With PBE+D3(BJ), we obtain for a Sb-for-Sn substitution (site 2 of 2) in triclinic ordered Hf0.5Ti0.5SnS4 (#1) (substituted fraction x = 1/4) an energy of substitution of 0.34 eV.
With GGA-PBE, we obtain for a trigonal Ga5AlN6(10-10) slab (#157) (14.4 Å thick film) an average distance from each atom to its closest neighbor of 1.914 Å, a height difference between the highest and lowest nuclei in the film of 12.89 Å and a minimum interatomic distance of 1.848 Å.
With GGA-PBE, we obtain for an orthorhombic WHfO4(100) slab (#31) (6.1 Å thick film) an average distance from each atom to its closest neighbor of 1.929 Å, a height difference between the highest and lowest nuclei in the film of 5.033 Å and a minimum interatomic distance of 1.868 Å.
Calculations on HfZrO4 (Pmmn) with DFT-LDA yield a computed Eg^dir of 3.994 eV.
With PET-OMat-S (machine-learned potential), we obtain for CrGe2Se3 (Immm) an enthalpy of formation of -0.20 eV per atom.
With WC, we obtain for rock-salt SrS (Fm-3m) a computed Eg of 2.40 eV. When it is measured, the band gap is 4.1 eV.
With HSE, we obtain for a (11-20)-oriented surface of InN (indium(III) nitride) (3.5 Å thick film) a computed Eg^dir of 2.171 eV. Measurements on bulk InN (P63mc) find a band gap of 0.69 eV.
With GGA-PBE, we obtain for tetragonal ordered CuAl0.5In0.5Se2 (#82) a computed Eg of 0.19 eV.
Calculations on a sheet of HfPtS2Te2 (Pm) (1 layer) with RPBE yield a computed Eg of 0.00 eV.
With GGA-PBE, we obtain for a monoclinic Bi3SbSe3Te3(010) slab (#8) (6.3 Å thick film) (remark: doubtful: it includes the strain energy of another functional's geometry) an E_surf of 0.39 J/m².
With PBE+D3(BJ), we obtain for a tetragonal Sn5Li2(100) slab (#127) (10.2 Å thick film) an E_surf of 0.74 J/m².
Calculations on a neutral Ni vacancy in cubic NiN2O6 (#205) (supercell size: 36 atoms, reference: pure elements) with GGA-PBE yield a defect formation energy of 2.79 eV.
With GGA-PBEsol, we obtain for monoclinic K5RbCl6 (#12) a minimum interatomic distance of 3.070 Å.
Calculations on the (110) surface of chalcopyrite CuGaSe2 (I-42d) (4.0 Å film) with PBE+D3 yield an E_surf of 0.51 J/m².
Calculations on a neutral O interstitial defect in 1T-titanium diselenide (#164) (supercell of 27 atoms, under titanium-rich conditions) with DFT-LDA (remark: doubtful: it includes the strain energy of another functional's geometry) yield a defect formation energy of -1.65 eV.
With GGA-PBE, we obtain for an orthorhombic Sn4Cu(110) slab (#68) (11.3 Å thick film) a workfunction of 4.13 eV.
Calculations on a monoclinic Al6P3Sb2As(100) slab (#5) (6.1 Å thick film) with GGA-PBE yield an average distance from each atom to its closest neighbor of 2.422 Å, a height difference between the highest and lowest nuclei in the film of 5.131 Å and a minimum interatomic distance of 2.342 Å.
Calculations on a 2D form of monoclinic ordered W0.5Mo0.5S1.25Se0.75 (#8) (1-layer) with r²SCAN+D3(BJ) (remark: doubtful) yield an EA of 3.90 eV.
Calculations on monoclinic TiHfZrPb3O9 (#6) with GGA-PBEsol yield a ρ of 8.795 g/cm^3, an average distance from each atom to its closest neighbor of 2.062 Å, a cell parameter a of 5.857 Å, a lattice parameter b of 4.041 Å, a c of 9.096 Å and an angle β between the conventional lattice vectors a and c of 108.2 deg.
With SevenNet-0+D3(BJ) (machine-learned potential), we obtain for rhombohedral BiSbSe2Te (#160) an atomic volume of 28.9 Å3/atom.
With r²SCAN, we obtain for tetragonal PtRh (#123) an electronic density of states near the Fermi level (within about 0.4 eV) of 1.583 states/eV per atom.
Calculations on cubic TaNaKAsO6 (#216) with MACE-MPA-0 (machine-learned potential) yield a B0 of 171 GPa.
Calculations on monoclinic Zn4Mg2S3Te3 (#8) with vdW-DF-C09 yield a directionally averaged hole effective mass (harmonic mean) of 0.335 m₀ and an energy relative to the composition-weighted average of Mg2STe and Zn2STe in their P3m1 forms of -0.128 meV/atom.
With GGA-PBE, we obtain for Heusler Ni2MnGe (#225) an electronic density of states near the Fermi level (within about 0.2 eV) of 0.661 states/eV per atom, an average Fermi velocity of 4.111 10⁵ m/s, a spin polarization ratio near the Fermi energy of -23.46 % and a highest spin magnetic moment among all atomic sites of 3.379 μ_B.